Simulation summary

compound & symmetry & system & method & remark & result & experiment \\
\hline
Ti2V3Fe & R-3m & W substituting for Ti, 1 in 8 & DFT (r2SCAN) & - & density of electronic states g(E) within roughly 0.4 eV on either side of the Fermi level 0.753 states/eV per atom & - \\
TaW4Mo3 & Pmmm & Cr substitutional on Mo (CrMo) (site 1 of 2), 1 in 12 & DFT (r2SCAN) & - & ΔE_sub 0.7 eV & - \\
LaY5Al4 & P4/mmm & - & DFT (r2SCAN) & - & calculated energy band gap 0.0 eV & - \\
Mo6Ni7(10-11) surface & R-3m & 4.0 Å film & HSEsol & - & work function 4.4 eV & - \\
Al2PAs & P21/m & - & DFT-PBEsol & - & average volume per atom 22 Å3/atom & - \\
Mg2Rh3In & Cmmm & - & DFT (LDA) & - & density of electronic states g(E) within roughly 0.2 eV on either side of the Fermi level 0.414 states/eV per atom & - \\
CuGeO3 & - & Li substitutional on Cu (LiCu) in a sheet, 1 in 6 & DFT-PBEsol & - & work function 6.5 eV & - \\
beta-BeO & - & - & DFT (LDA) & - & calculated largest spacing between adjacent energy levels near the Fermi level 7.199 eV; calculated energy of the lowest unoccupied state relative to the highest occupied state 7.199 eV & BeO (P63mc): band gap = 10.59 eV (ground-state structure, not zinc-blende) \\
BaSrCdHg3 & R3m & - & PET-OMAD-S (machine-learned potential) & - & modulus of rigidity (Hill average) 10.85 GPa; E_VRH 29.46 GPa; largest normal-mode wavenumber at the simulation cell's Brillouin-zone center 123.1 1/cm; E_mix (ref. BaSrHg4 and BaSrCd4, both F-43m) -13.09 meV per atom; νH 0.358; polycrystalline P-wave velocity 2.278 km s⁻¹ & - \\
chalcopyrite CdGeP2 & - & Se substitutional on P (SeP), 1 in 16 & DFT-PBEsol & - & ΔE_sub 0.3 eV & - \\
Mo4Al3 & I4/mmm & neutral Mo vacancy defect (VMo) (next to 6 Al and 8 Mo), 35-atom cell, Al-rich & PET-MAD-S 1.6 (machine-learned potential) & - & energy of formation 2.6 eV & - \\
HfSSe & C2/m & atomically thin sheet, 3 layers & mTASK & - & EA 4.6 eV & - \\
Ni2ZnAl2 & P4/mbm & neutral Al-on-Ni antisite, 30-atom cell, from the pure elements & DFT (r2SCAN) & - & energy of formation 1.9 eV & - \\
Mg5Rh6Cu & C2/m & Pd substituting for Rh (next to 2 Cu, 6 Mg and 6 Rh), 1 in 12 & SevenNet-0 (machine-learned potential) & - & ΔE_sub -0.7 eV & - \\
LaFeIrSi2(100) surface & I-4m2 & 8.1 Å film & DFT (r2SCAN) & - & density of electronic states g(E) within roughly 0.2 eV on either side of the Fermi level 0.498 states/eV per atom; spin polarization near EF -11.94 %; largest on-site spin moment 2.435 μ_B & - \\
Cu2CdSiS4(100) surface & I-42m & 13.5 Å film & hybrid DFT (HSE06) & - & calculated energy band gap 1.9 eV & bulk Cu2CdSiS4 (orthorhombic, Pmn21): band gap = 2.45 eV \\
CoNiAs(110) surface & F-43m & 5.7 Å film & HSE03 & doubtful & work function 4.6 eV & - \\
Ni2CuAl2(11-20) surface & R3m & 9.3 Å film & hybrid DFT (HSE06) & - & density of electronic states g(E) within roughly 0.2 eV on either side of the Fermi level 0.344 states/eV per atom & - \\
SnSCNF & Pnma & - & rVV10 & - & a 7.801 angstrom; unit-cell parameter b 4.323 angstrom; unit-cell parameter c 11.67 angstrom & a = 7.594, b = 4.303, c = 11.946 Å (single crystal, 100 K, single-crystal X-ray diffraction, on the paper's own axes) \\
TiCuAl5 & R3m & - & DFT-PBEsol & - & density of electronic states g(E) within roughly 0.4 eV on either side of the Fermi level 0.586 states/eV per atom & - \\
Sr2ZnO3(001) surface & C2/c & 17.7 Å film & hybrid DFT (HSE06) & - & VBM depth below vacuum 5.4 eV & - \\
CrRhPt14 & P4/mmm & Zn substitutional on Pt (ZnPt) (site 5 of 5), 1 in 28 & DFT (r2SCAN) & - & density of electronic states g(E) within roughly 0.4 eV on either side of the Fermi level 1.169 states/eV per atom; spin polarization near EF 16.44 %; net μ_spin per cell 2.848 μ_B; largest on-site spin moment 3.114 μ_B & - \\
Fr2KAlCl6 & Fm-3m & - & DFT (r2SCAN) & - & electron effective mass 0.41 m₀ & - \\
BaCo2O3 & P2/m & - & DFT (r2SCAN) & - & total magnetic moment per atom 0.4 μ_B/atom & - \\
Co5Pd3 & P3m1 & (11-20) surface, 5.2 Å film & DFT (r2SCAN) & - & surface formation energy 1.9 J/m² & - \\
MgPd9Zn2 & P4/mmm & Hg substitutional on Zn (HgZn), 1 in 8 & BEEF-vdW & doubtful: it includes the strain energy of another functional's geometry & ΔE_sub 1.1 eV & - \\
TlF & Pmmn & - & hybrid DFT (HSE06) & - & average volume per atom 26 Å3/atom & TlF (Pma2): volume = 20.52 Å³/atom (diffraction) \\
La6Sn2NO & Fm-3m & C substitutional on N (CN), 1 in 4 & WC & - & density of electronic states g(E) within roughly 0.4 eV on either side of the Fermi level 0.714 states/eV per atom & - \\
BaScIrO6 & P312 & (11-20) surface, 5.3 Å film & DFT (r2SCAN) & - & surface formation energy 0.7 J/m² & - \\
SnIn2GeP4 & Fmm2 & - & DFT (r2SCAN) & - & a 7.963 angstrom; unit-cell parameter b 9.392 angstrom; unit-cell parameter c 10.32 angstrom & - \\
Ge2Si3C3 & Amm2 & neutral Ge self-interstitial (Ge_i), 32-atom cell, from the pure elements & DFT-PBEsol & - & energy of formation 3.5 eV & - \\
zinc-blende LiCl(110) surface & - & 15.4 Å film & hybrid DFT (HSE06) & - & ⟨dNN⟩ 2.331 angstrom; z_max − z_min of the slab's atomic positions 13.59 angstrom; min. internuclear distance 2.261 angstrom & - \\